Calculated properties

Formula  Symmetry  System  Method  Remark  Mean atomic volume [Å³/atom]  lab value
4H-Ge  P63/mmc  -  PET-OMat-S (machine-learned potential)  -  24.0  Ge (Fd-3m): volume 22.63 Å³/atom (diffraction)
TaMo4  Fmmm  -  PET-OMat-S (machine-learned potential)  -  16.2  -
BeCl2  Fm-3m  -  rev-vdW-DF2  -  17.7  BeCl2 (Ibam): volume 22.58 Å³/atom (diffraction)
monoclinic CrBr$_{2}$  #12  1.5 GPa  rVV10  not the ground state  25.5  -
tetragonal Mo$_{2}$N  #141  -  DFT (PBEsol)  -  11.7  volume 11.76 Å³/atom (diffraction)
CaF2-type NiSi$_{2}$  -  -  DFT (PBEsol)  -  13.0  volume 13.17 Å³/atom (diffraction)
trigonal WMoS$_{2}$Se$_{2}$  #156  -  PBE+D3(BJ)  -  18.5  -
rhombohedral InAlAsSb  #160  biaxial ε$_{∥}$ = -1.2%, (0001) plane  DFT (PBE)  -  29.3  -